Simulation summary

## orthorhombic GeSb2Se2Te2 (Imm2, No. 44)
MACE-MPA-0 (machine-learned potential) results
remark: without LO-TO splitting
highest Γ-point phonon frequency: 192 cm⁻¹

## orthorhombic BaBiO2Cl (Cmcm, No. 63), -2% biaxial strain in the (001) plane
PET-OMat-S (machine-learned potential) results
remark: without LO-TO splitting
highest Γ-point phonon frequency: 543 cm⁻¹

## rutile GeO2, +2.4% biaxial strain in the (001) plane
PBEsol results
remark: without LO-TO splitting
highest Γ-point phonon frequency: 777 cm⁻¹
observed: unstrained GeO2 (rutile, P42/mnm): highest zone-centre phonon 870 cm⁻¹ (single crystal, nonpolarized backscattering Raman)

## Ti2SiGe (P-6m2), -2.4% biaxial strain in the (0001) plane
optB88-vdW results
remark: without LO-TO splitting
highest Γ-point phonon frequency: 400 cm⁻¹

## rhombohedral Sc4YN5 (R-3m, No. 166)
MACE-MPA-0 (machine-learned potential) results
remark: without LO-TO splitting
highest Γ-point phonon frequency: 628 cm⁻¹

## cubic perovskite CsMgF3, +0.8% biaxial strain in the (001) plane
PBEsol results
remark: without LO-TO splitting
highest Γ-point phonon frequency: 328 cm⁻¹

## hexagonal BiGaO3 (P6_3/mmc, No. 194)
SevenNet-0 (machine-learned potential) results
remark: without LO-TO splitting
highest Γ-point phonon frequency: 621 cm⁻¹

## trigonal CdHgS2 (P3m1, No. 156), -3.6% biaxial strain in the (10-10) plane, other dimensions held
PET-OMAD-S (machine-learned potential) results
remark: without LO-TO splitting
highest Γ-point phonon frequency: 324 cm⁻¹

## MoN (P63/mmc)
PBEsol results
remark: without LO-TO splitting
highest Γ-point phonon frequency: 612 cm⁻¹

## tetragonal MgCd4S5 (I-4, No. 82)
PET-MAD-S 1.6 (machine-learned potential) results
remark: without LO-TO splitting
highest Γ-point phonon frequency: 340 cm⁻¹

## L12-ordered Fe3Pt, +1% biaxial strain in the (001) plane
r2SCAN results
remark: without LO-TO splitting
highest Γ-point phonon frequency: 290 cm⁻¹

## monoclinic AgCuAl2 (Cm, No. 8)
PBE results
remark: without LO-TO splitting
highest Γ-point phonon frequency: 308 cm⁻¹

## Zr2GeSiS2 (P-4m2), -0.8% biaxial strain in the (001) plane
PET-OMat-S (machine-learned potential) results
remark: without LO-TO splitting
highest Γ-point phonon frequency: 311 cm⁻¹

## inverse perovskite Ca3PbO, at 1 GPa
PBEsol results
remark: without LO-TO splitting
highest Γ-point phonon frequency: 299 cm⁻¹

## AlSb (F-43m), +3% biaxial strain in the (001) plane, other dimensions held
PET-MAD-S 1.6 (machine-learned potential) results
remark: without LO-TO splitting
highest Γ-point phonon frequency: 286 cm⁻¹
observed: unstrained AlSb (F-43m): highest zone-centre phonon 319 cm⁻¹ (infrared reststrahlen reflectivity)

## rhombohedral Al4HfZrC5 (R3m, No. 160)
PET-OMAD-S (machine-learned potential) results
remark: without LO-TO splitting
highest Γ-point phonon frequency: 783 cm⁻¹

## TaMoIr3Co3 (Pm)
MACE-MPA-0 (machine-learned potential) results
remark: without LO-TO splitting
highest Γ-point phonon frequency: 220 cm⁻¹

## tetragonal Cd6RuPtC2 (P4/mmm, No. 123)
MACE-MPA-0 (machine-learned potential) results
remark: without LO-TO splitting
highest Γ-point phonon frequency: 500 cm⁻¹

## trigonal CdHgTe2 (P3m1, No. 156), at 2 GPa
MACE-MPA-0+D3(BJ) (machine-learned potential) results
remark: without LO-TO splitting
highest Γ-point phonon frequency: 150 cm⁻¹

## orthorhombic InGaAlSb3 (Imm2, No. 44), +2% biaxial strain in the (100) plane
PBEsol results
remark: without LO-TO splitting
highest Γ-point phonon frequency: 308 cm⁻¹

## cubic Sr3SbCl3 (Pm-3m, No. 221)
PET-OMat-S+D3(BJ) (machine-learned potential) results
remark: without LO-TO splitting
highest Γ-point phonon frequency: 186 cm⁻¹

## monoclinic GaAlS3 (C2/m, No. 12)
MACE-MPA-0+D3(BJ) (machine-learned potential) results
remark: without LO-TO splitting
highest Γ-point phonon frequency: 387 cm⁻¹

## Co7Ni (Pmm2)
PET-OMat-S (machine-learned potential) results
remark: without LO-TO splitting
highest Γ-point phonon frequency: 273 cm⁻¹

## CuZrTeO6 (P42nm)
SevenNet-0+D3(BJ) (machine-learned potential) results
remark: without LO-TO splitting
highest Γ-point phonon frequency: 734 cm⁻¹